2H delafossite YCuO2 (+2.4% biaxial strain in the (10-10) plane) was studied in PBEsol, where its atomic volume equals 15 Å3/atom. HgInPS (space group R3m, no. 160) was studied in PBEsol, where its atomic volume equals 25 Å3/atom. In the lab, unstrained Bi4Se3 (R-3m) shows a volume of 30.08 Å³/atom (diffraction). Within CHGNet 0.3.0+D3(BJ) (machine-learned potential), laitakarite (Bi4Se3) (-1% biaxial strain in the (10-10) plane) is found to have an atomic volume of 30 Å3/atom. Within r2SCAN-L, Fe2InSi (space group P4/mmm, no. 123) is found to have an atomic volume of 13 Å3/atom. Within r²SCAN, LuB12 (space group Fm-3m, no. 225) is found to have an atomic volume of 8 Å3/atom. Rb3NaAg2Bi2 (space group Pm, no. 6) was studied in PBEsol, where its atomic volume equals 36 Å3/atom. ZrV3O8 (space group Cm, no. 8) was studied in MACE-MPA-0 (machine-learned potential), where its atomic volume equals 13 Å3/atom. Al2NbW5 (space group Cmmm, no. 65) was studied in HSE06, where its atomic volume equals 16 Å3/atom.